Calculated properties

Calculations on Tl2AsBi (I-42d) (+2.4% biaxial strain in the (110) plane, other dimensions held) with PET-OMat-S (machine-learned potential) yield an energy relative to the unstrained cell of 9.452 meV/atom and a mean in-plane stress, positive in tension of 1.625 GPa.

In experiments on unstrained AlAs (F-43m), the electron mass is 0.71 m_e (density-of-states, X minimum). With rVV10, we obtain for wurtzite AlAs (P63mc) (+2% uniaxial strain along [0001], other dimensions held) a mean electron effective mass of 0.09 m_e.

Calculations on Hf2Ni2Si6WZr (Cm) with DFT (PBEsol) yield a formation energy of -0.50 eV/atom.

With GW (G0W0@HSE06), we obtain for Al7P6Sb (Cm) a computed smallest direct gap of 1.507 eV.

Calculations on Cs3NbO8 (I-42m) with hybrid DFT (HSE06) yield a computed smallest direct gap of 4.808 eV, a shear modulus (Hill average) of 10.46 GPa, a Young's modulus (Hill average) of 27.67 GPa, an elastic constant C11 of 56.87 GPa, an elastic constant C12 of 18.41 GPa and an elastic constant C13 of 15.08 GPa.

Calculations on Cs4CuKO2Te (P4/mmm) (in the Cs4KCuO2Se lattice) with DFT (PBEsol) yield a shear modulus (Hill average) of 7.94 GPa, a Young's modulus (Hill average) of 21.53 GPa, an elastic constant C11 of 43.83 GPa, an elastic constant C12 of 10.88 GPa and an elastic constant C13 of 15.86 GPa.

With v2-sregTM, we obtain for GaIr2Mn (P4/mmm) a computed band gap of 0.00 eV.

With evGW@r2SCAN, we obtain for GaHg2RbTe4 (I222) a computed band gap of 2.42 eV.

Calculations on Al4CoIr2 (P4/mmm) with PBEsol+DMFT yield a largest lasting moment of a d shell in the paramagnet of 0.346 μB, a largest instantaneous moment of a d shell of 1.387 μB and a mass enhancement of the quasiparticles of 1.342.

With rVV10, we obtain for C10H4Br4N2 (Cc) a computed band gap of 3.01 eV.

With MS-PBEl, we obtain for Zr2PtS2Se4 (P3m1) a computed smallest direct gap of 0.936 eV.

Calculations on Al2TiW5 (P-4m2) with DFT (r2SCAN) yield a density of states within about 0.2 eV of the Fermi level of 0.427 states/eV per atom.

With DFT (PBEsol), we obtain for reidite (ZrSiO4) (I41/a) (remark: doubtful) a mean electron effective mass of 3.45 m_e.

Calculations on AuCaGa (Pnma) (shear strain of +1.8% between the [001] and [100] directions) with DFT (PBEsol) yield a density of states within about 0.4 eV of the Fermi level of 0.484 states/eV per atom, an energy relative to the unstrained cell of 0.462 meV/atom and a shear stress of 0.380 GPa.

Calculations on Ca2IrNi3P4 (P-4m2) with SG4 yield a density of states within about 0.2 eV of the Fermi level of 0.584 states/eV per atom.

In the lab, unstrained SV (Pnma) shows a volume of 14.11 Å³/atom (diffraction). Calculations on MnP-type SV (-1.6% (010) biaxial strain) with DFT (r2SCAN) yield a volume of 13.3 Å³/atom.

With BEEF-vdW, we obtain for BrRhSe (P3m1) a lowest optical phonon at the zone centre (negative if imaginary) of 117.4 cm⁻¹.

With PET-OMat-S (machine-learned potential), we obtain for HfMo2Mn (F-43m) (remark: without LO-TO splitting) a highest zone-center phonon frequency of 217 cm-1.

With DFT (PBEsol), we obtain for CuGa2NaTe4 (I-42m) a volume of 30.0 Å³/atom.

With DFT-LDA, we obtain for CoH5Sr2 (I4mm) a lowest optical phonon at the zone centre (negative if imaginary) of 134.4 cm⁻¹.

With r2SCAN+D3(BJ), we obtain for NbS3-I (+1.6% (001) biaxial strain) a volume of 19.4 Å³/atom.

With DFT (r2SCAN), we obtain for Rh4S3Sb4Se (R3) (+1.5% (0001) biaxial strain) a volume of 19.3 Å³/atom.

With DFT (r2SCAN), we obtain for AlFeSn (I4mm) an elastic constant C12 of 92.57 GPa, an elastic constant C13 of 105.7 GPa, an elastic constant C33 of 164.9 GPa, an elastic constant C44 of 93.63 GPa, a largest spin moment on one atom of 1.397 μB and a Poisson's ratio (Hill average) of 0.292.

Calculations on AgAuRh8 (P2/m) with DFT (r2SCAN) yield an elastic Debye temperature of 391.0 K.

With DFT (r2SCAN), we obtain for In4LaRh2Y (C2/m) (at p = 4.5 GPa) a volume of 21.5 Å³/atom.

Calculations on GeHf2 (I4/mcm) with DFT (r2SCAN) yield a volume of 19.2 Å³/atom.

Calculations on C6H4F4Br2P2 (P-1) (at p = 4.5 GPa) with RS-DDH yield a computed smallest direct gap of 4.548 eV.

Calculations on NbAu2Zn (Fm-3m) with vdW-DF2 yield a density of states within about 0.2 eV of the Fermi level of 0.794 states/eV per atom and a mean Fermi velocity of 3.299 10⁵ m/s.

Calculations on Ni2Rh5 (I4/mmm) (at p = 2 GPa) with DFT (PBEsol) yield a change in volume of -0.742 %.

Calculations on RuCo8 (I4/mmm) with TM yield a net magnetic moment of 1.58 μB/atom.

Calculations on Mn3Ni2Pt2Ru3 (P4mm) with DFT (PBEsol) (remark: not the ground state) yield a density of 12.61 g/cm³, a mean distance to the nearest neighbour of 2.568 Å, a lattice constant a of 2.676 Å, a lattice constant c of 17.93 Å and a mean distance from the Ru site to its first shell of neighbours of 2.681 Å.

Calculations on C10H9NO2 (P21) (at p = 1 GPa) with PBEsol+D3(BJ) yield a computed smallest direct gap of 2.877 eV.